DFT results

DFT (PBEsol) run on tetragonal titanium digermanide (TiGe2) (space group I4/mmm) finished: cell volume per atom = 15.7 A^3/atom [observed: TiGe2 (Fddd): volume = 15.97 Å³/atom (diffraction)]
DFT (PBEsol) run on TiCo2Sn (space group P4/mmm) finished: cell volume per atom = 13.7 A^3/atom [observed: TiCo2Sn (Fm-3m): volume = 14.02 Å³/atom (diffraction)]
r²SCAN+D3(BJ) run on trigonal Al6Te2Se3S (space group P3m1) finished: cell volume per atom = 26.3 A^3/atom
EAM (force field) run on tetragonal WAu4 (space group I4/m) finished: cell volume per atom = 17.4 A^3/atom
DFT (PBEsol) run on orthorhombic RuNiPt5Al (space group Pmm2) finished: cell volume per atom = 14.1 A^3/atom
r²SCAN+D3(BJ) run on orthorhombic ordered Ta3Te1.5S0.5 (space group Amm2) finished: cell volume per atom = 21.4 A^3/atom
MACE-MPA-0 (machine-learned potential) run on tetragonal In2AlSb3 (space group I4/mmm), -1.5% uniaxial strain parallel to [110] finished: cell volume per atom = 26.8 A^3/atom
DFT (PBEsol) run on orthorhombic Cs2Te3 (space group Cmc2_1) finished: cell volume per atom = 42.6 A^3/atom